Computed values

Formula, Symmetry, Functional, Volume [Å³ per atom], measured
Cs₃SbS₄, "I4̄3m, #217", DFT (r2SCAN), 37.9, "Cs3SbS4 (Pnma): volume 36.21 Å³/atom (298 K, diffraction)"